1. CoNi3Si8 in C2/m: GGA-PBEsol average volume per atom 12.8 A^3/atom
2. Pb3S2Te in I4/mmm, under uniaxial strain of -1% in the [001] direction: PET-OMat-S (machine-learned potential) average volume per atom 29.9 A^3/atom
3. EuGe2 in P6/mmm: r²SCAN average volume per atom 23.3 A^3/atom
4. VSnS2Se2 in P3m1, (0001) plane strained biaxially by +1.6%: r2SCAN+D3(BJ) average volume per atom 22.3 A^3/atom
5. magnesium metagermanate in C2/m, under uniaxial strain of +1.5% in the [100] direction: rigid-ion Morse (force field) average volume per atom 11.2 A^3/atom [experiment: unstrained MgGeO3 (C2/c): volume = 10.88 Å³/atom (293 K, diffraction)]
6. Pb2Cd3S4Se in Imm2, (001) plane strained biaxially by +0.75%: PET-MAD-S 1.6+D3(BJ) (machine-learned potential) average volume per atom 29.4 A^3/atom
7. W2Se3Te in P3m1: rev-vdW-DF2 average volume per atom 21.7 A^3/atom
8. CrSb2F12 in P-1: rev-vdW-DF2 average volume per atom 13.5 A^3/atom
9. Pb2ZrTiO6 in Pmm2: GGA-PBEsol average volume per atom 13.6 A^3/atom
10. MoAg in P4/mmm, +1.2% biaxial strain in the (001) plane: PET-OMat-S (machine-learned potential) average volume per atom 16.6 A^3/atom
11. Al7N2P3As2 in Cm, under an applied pressure of 1.5 GPa: DFT-LDA average volume per atom 16.8 A^3/atom
12. HfMoN2 in P-3m1: DFT-LDA average volume per atom 10.4 A^3/atom
13. SnTiSi2O8 in I-4m2: GGA-PBEsol average volume per atom 10.2 A^3/atom
14. alpha-germanium selenide, under uniaxial strain of +1.5% in the [001] direction: r2SCAN+rVV10 average volume per atom 23.9 A^3/atom [experiment: unstrained GeSe (Pnma): volume = 22.91 Å³/atom (diffraction)]
15. Hf2ZrVN4 in Pmm2: GGA-PBE (remark: doubtful) average volume per atom 11.2 A^3/atom
16. CsAuCuCl3 in Ama2: PET-MAD-S 1.6 (machine-learned potential) average volume per atom 28.8 A^3/atom
17. MgCoO2 in Cm, -0.5% biaxial strain in the (100) plane: GGA-PBE average volume per atom 11.9 A^3/atom
18. TiNb3Co4 in P4/mmm: GGA-PBE average volume per atom 14.3 A^3/atom
19. orthorhombic tridymite (silica) in C2221, under uniaxial strain of +1.5% in the [010] direction: revPBE average volume per atom 16.3 A^3/atom [experiment: unstrained SiO2 (C2221): volume = 15.08 Å³/atom (diffraction)]
20. LaRu3Si2 in P6/mmm: PET-OMat-S (machine-learned potential) (remark: doubtful: it relaxed to a cell whose proportions differ from the given one's by over 8%) average volume per atom 16.9 A^3/atom [experiment: LaRu3Si2 (P63/m): volume = 16.55 Å³/atom (diffraction)]
21. NbW2Mo in Pm, under an applied pressure of 2 GPa: MACE-MPA-0 (machine-learned potential) average volume per atom 16.3 A^3/atom
22. TiNb2CN2 in P3m1, -2.4% uniaxial strain along [11-20]: GGA-PBEsol average volume per atom 10.2 A^3/atom
23. ilmenite-type MgSnO3 in R-3: r²SCAN average volume per atom 11.3 A^3/atom
24. Cd4S2SeTe in P3m1, P3m1 order with 30% unlike pairs: Stillinger-Weber (force field) average volume per atom 27.6 A^3/atom
25. Hf2TiCN2 in Imm2: PW91 average volume per atom 11.4 A^3/atom
26. NiZnSn2 in P-3m1: DFT-LDA average volume per atom 18.1 A^3/atom
27. GaAl2BN4 in I-4: GGA-PBE average volume per atom 9.6 A^3/atom
28. TaWSi4 in Cmmm, -0.75% uniaxial strain along [001]: r²SCAN average volume per atom 13.8 A^3/atom
29. GeSi3O8 in R3m: GGA-PBEsol average volume per atom 18.0 A^3/atom
30. TbTe2 in P4/nmm, +2.25% biaxial strain in the (001) plane: SevenNet-0 (machine-learned potential) average volume per atom 30.0 A^3/atom
31. aluminum thiophosphate in I222, (001) plane strained biaxially by +2.4%: rev-vdW-DF2 average volume per atom 24.5 A^3/atom [experiment: unstrained AlPS4 (P222): volume = 23.99 Å³/atom (diffraction)]
32. GeSi2 in P3m1, -2% uniaxial strain along [0001]: GFN1-xTB (tight binding) average volume per atom 22.5 A^3/atom